Gd2CCl2 (P-3m1): calculated and measured properties

Band gap. Calculations give 0.54 eV with PBE. In the lab it is 0.39 eV (layered trigonal MXene-type, powder, UV-vis-NIR diffuse reflectance).

Volume. Calculations give 25.18 Å³/atom with PBE. In the lab it is 23.20 Å³/atom (diffraction).